{"formula": "nickel ditelluride (NiTe2)", "sg": "Pnma", "xc": "DFT-r2SCAN", "cell volume per atom [A^3/atom]": 22.9, "lab value": "NiTe2 (P-3m1): volume = 22.94 Å³/atom (diffraction)"}
{"formula": "CuLaCsTe3", "sg": "Cmcm", "xc": "optB86b-vdW", "cell volume per atom [A^3/atom]": 36.5}
{"formula": "Bi2O3", "sg": "P-421c", "xc": "DFT-PBEsol", "cell volume per atom [A^3/atom]": 16.9, "lab value": "volume = 16.91 Å³/atom (diffraction)"}
{"formula": "MoHf4N2", "sg": "I4/mmm", "xc": "DFT-PBEsol", "cell volume per atom [A^3/atom]": 14.8}
{"formula": "InTl3Sb2Te2Se4", "sg": "P-3m1", "xc": "DFT-r2SCAN", "cell volume per atom [A^3/atom]": 30.0}
{"formula": "Ti2GdLaO7", "sg": "P21", "xc": "r2SCAN+U", "cell volume per atom [A^3/atom]": 12.4}
{"formula": "CdTh2P2O2", "sg": "P-4m2", "xc": "DFT-r2SCAN", "cell volume per atom [A^3/atom]": 19.5}
{"formula": "CoFe3", "sg": "P4/mmm", "xc": "DFT-r2SCAN", "cell volume per atom [A^3/atom]": 11.5}
{"formula": "Rh3ScO6", "sg": "R3", "xc": "DFT-r2SCAN", "cell volume per atom [A^3/atom]": 10.9}
{"formula": "Pd6TeS8", "sg": "Fm-3m", "xc": "r2SCAN+rVV10", "cell volume per atom [A^3/atom]": 23.2}
{"formula": "Pb2InLi", "sg": "P4/mmm", "xc": "DFT-r2SCAN", "cell volume per atom [A^3/atom]": 26.2}
{"formula": "Ta2Au3Cu3Te8", "sg": "R3m", "xc": "DFT-HSE06", "cell volume per atom [A^3/atom]": 29.4}
{"formula": "La2NiSe2S2", "sg": "I4/mmm", "xc": "DFT-PBEsol", "cell volume per atom [A^3/atom]": 21.4}
{"formula": "FeSb2O3CF11", "sg": "P1", "xc": "r2SCAN+U+rVV10", "cell volume per atom [A^3/atom]": 13.9}
{"formula": "tetragonal arsenic anhydride", "xc": "DFT-HSE06", "cell volume per atom [A^3/atom]": 12.2, "lab value": "As2O5 (P212121): volume = 12.07 Å³/atom (diffraction)"}
{"formula": "α-cesium orthomolybdate", "sg": "Pnma", "xc": "r2SCAN+U", "cell volume per atom [A^3/atom]": 23.2, "lab value": "volume = 23.15 Å³/atom (diffraction)"}
{"formula": "Hf2CS MAX phase", "xc": "DFT-r2SCAN", "cell volume per atom [A^3/atom]": 14.8}
{"formula": "InPt2Sc", "sg": "Fm-3m", "xc": "DFT-PBEsol", "cell volume per atom [A^3/atom]": 17.2}
{"formula": "TlNa2Cl5", "sg": "Cmcm", "xc": "HSEsol", "cell volume per atom [A^3/atom]": 29.1}
{"formula": "Be10O7N2", "sg": "P3m1", "xc": "DFT-r2SCAN", "cell volume per atom [A^3/atom]": 6.9}
{"formula": "Ti2VB3", "sg": "Cmcm", "xc": "DFT-r2SCAN", "cell volume per atom [A^3/atom]": 10.0}
{"formula": "BiSc2Te", "sg": "Pbcm", "xc": "r2SCAN+rVV10", "cell volume per atom [A^3/atom]": 26.4}
{"formula": "WCaON2", "sg": "Pna21", "xc": "rev-vdW-DF2", "cell volume per atom [A^3/atom]": 12.1}
{"formula": "BiPb2AsF4", "sg": "P3m1", "xc": "rev-vdW-DF2", "cell volume per atom [A^3/atom]": 21.6}
{"formula": "Ta3CuCa2N6", "sg": "R-3m", "xc": "r2SCAN+rVV10", "cell volume per atom [A^3/atom]": 12.1}
{"formula": "Pb2FeNbO6", "sg": "R3", "xc": "r2SCAN+U", "cell volume per atom [A^3/atom]": 13.0}
{"formula": "Lu3O4F", "sg": "C2", "xc": "DFT-r2SCAN", "cell volume per atom [A^3/atom]": 14.4}
{"formula": "Ag9Si2O11N", "sg": "P1", "xc": "r2SCAN+rVV10", "cell volume per atom [A^3/atom]": 13.5}
{"formula": "Ac2O3", "sg": "Pnma", "xc": "DFT-r2SCAN", "cell volume per atom [A^3/atom]": 17.8, "lab value": "Ac2O3 (P-3m1): volume = 18.16 Å³/atom (diffraction)"}
{"formula": "Nb2BSe", "sg": "P63/mmc", "xc": "DFT-r2SCAN", "cell volume per atom [A^3/atom]": 15.2}
{"formula": "LiTl2CoF6", "sg": "Fm-3m", "xc": "DFT-r2SCAN", "cell volume per atom [A^3/atom]": 13.7}
{"formula": "CaAl9Bi2Sb7Te", "sg": "R3m", "xc": "DFT-r2SCAN", "cell volume per atom [A^3/atom]": 30.3}